{"formula": "orthorhombic Sn2Hf3GeSi2O16", "sg": "Pmm2", "xc": "MACE-MPA-0 (machine-learned potential)", "B0 [GPa]": 205}
{"formula": "tetragonal ordered Sc0.5In0.5N(110) slab", "sg": "P4/mmm", "case": "9.1 Å thick film", "xc": "CHGNet 0.3.0 (machine-learned potential)", "surface energy γ [J/m^2]": 0.28}
{"formula": "Ga3AlP2As2", "sg": "R3m", "case": "neutral Ga-on-Al antisite, 32-atom cell, from the pure elements", "xc": "WC", "remark": "doubtful: it includes the strain energy of another functional's geometry", "energy of formation [eV]": 0.30}
{"formula": "VO2(B)", "case": "(100) face, 17.2 Å thick film", "xc": "r²SCAN", "near-Fermi-level density of states (DOS, window half-width ≈ 0.4 eV) [states/eV per atom]": 0.316, "spin polarization P close to the Fermi level [%]": 98.83, "highest spin moment of any atom [μ_B]": 1.149}
{"formula": "monoclinic ZrO2(001) slab", "sg": "P21/c", "case": "10.4 Å thick film", "xc": "GGA-PBE", "remark": "doubtful: it includes the strain energy of another functional's geometry", "surface energy γ [J/m^2]": 1.20, "experimental value": "ZrO2 (monoclinic, P21/c): mean surface energy 3.4 J/m² (surface enthalpy, anhydrous surface, averaged over facets, calorimetry on nanoparticles)"}
{"formula": "cubic Pd", "sg": "Fm-3m", "xc": "PW91", "average volume per atom [Å³/atom]": 15.3, "experimental value": "volume 14.71 Å³/atom (diffraction)"}
{"formula": "orthorhombic ordered Ge0.5Si0.5O2(010) slab", "sg": "Cmmm", "case": "9.2 Å thick film", "xc": "optB88-vdW", "CBM depth below vacuum [eV]": 5.83}
{"formula": "omega-Zr", "sg": "P6/mmm", "case": "(0001) surface, 11.4 Å film", "xc": "GGA-PBEsol", "surface energy γ [J/m^2]": 2.21, "experimental value": "Zr (α (hcp), P63/mmc): mean surface energy 1.9 J/m²"}
{"formula": "trigonal V2NbC3", "sg": "P-3m1", "xc": "TPSS", "near-Fermi-level density of states (DOS, window half-width ≈ 0.4 eV) [states/eV per atom]": 0.520}
{"formula": "InGaSeTe", "sg": "R3m", "case": "sheet, 1 layer", "xc": "LDA", "CBM effective mass [m₀]": 0.14}
{"formula": "tetragonal HfTaNbC3", "sg": "I4mm", "xc": "r²SCAN", "near-Fermi-level density of states (DOS, window half-width ≈ 0.4 eV) [states/eV per atom]": 0.301}
{"formula": "BiSbSe2Te", "case": "Hf_Sb defect in a sheet, 1 of 7 replaced", "xc": "r²SCAN", "remark": "doubtful", "workfunction [eV]": 3.89}
{"formula": "tetragonal LiTiO2(001) slab", "sg": "I41/amd", "case": "4.2 Å thick film", "xc": "LDA", "near-Fermi-level density of states (DOS, window half-width ≈ 0.2 eV) [states/eV per atom]": 0.320}
{"formula": "B2 CsH", "xc": "GGA-PBEsol", "remark": "doubtful: it includes the strain energy of another functional's geometry", "formation enthalpy [eV/atom]": -0.18, "experimental value": "CsH (Fm-3m): formation enthalpy -12 kcal/mol (298 K)"}
{"formula": "B27 TiSi(001) slab", "case": "7.4 Å thick film", "xc": "GGA-PBEsol", "near-Fermi-level density of states (DOS, window half-width ≈ 0.2 eV) [states/eV per atom]": 1.038}
{"formula": "rhombohedral GeBi2Te4", "sg": "R3m", "xc": "rVV10", "average volume per atom [Å³/atom]": 34.1, "experimental value": "GeBi2Te4 (R-3m): volume 29.61 Å³/atom (diffraction)"}
{"formula": "MoP", "case": "(11-20) surface slab, around 10 Å in thickness", "xc": "GGA-PBE", "calculated energy band gap [eV]": 0.00}
{"formula": "α-Fe", "xc": "AM05", "total spin magnetic moment of the cell [μ_B]": 36.33, "highest spin moment of any atom [μ_B]": 2.258, "experimental value": "ordered moment 2.2 μB (for Fe, polarized neutron diffraction)"}
{"formula": "trigonal WSSe", "sg": "P-3m1", "case": "two-dimensional (2D) nanosheet, 1 monolayer", "xc": "PBE+D3(BJ)", "cleaving energy [J/m^2]": 0.57}
{"formula": "tetragonal In2AlAs3(100) slab", "sg": "I-4m2", "case": "4.2 Å thick film", "xc": "GGA-PBEsol", "CBM depth below vacuum [eV]": 3.69}
{"formula": "orthorhombic NiCuO4", "sg": "Imma", "xc": "GGA-PBE", "remark": "doubtful", "near-Fermi-level density of states (DOS, window half-width ≈ 0.4 eV) [states/eV per atom]": 0.462, "spin polarization P close to the Fermi level [%]": 41.03}
{"formula": "monoclinic AlGaO3", "sg": "C2/m", "xc": "GGA-PBEsol", "E_mix (ref. Al2O3 and Ga2O3, both C2/m) [meV/atom]": -15.53}
{"formula": "trigonal NbMoCr2Al2C2", "sg": "P3m1", "case": "neutral V_Mo defect, 32-atom host supercell, chemical potentials taken from the elemental phases", "xc": "GGA-PBEsol", "remark": "doubtful: it includes the strain energy of another functional's geometry", "energy of formation [eV]": 2.17}
{"formula": "tetragonal CuInSn2P4", "sg": "I-4", "case": "neutral Sn_Cu defect, 32 atoms/cell", "xc": "GGA-PBEsol", "average nearest-neighbor outward relaxation at the defect site [Å]": 0.296, "largest displacement magnitude among host-lattice atoms [Å]": 0.298}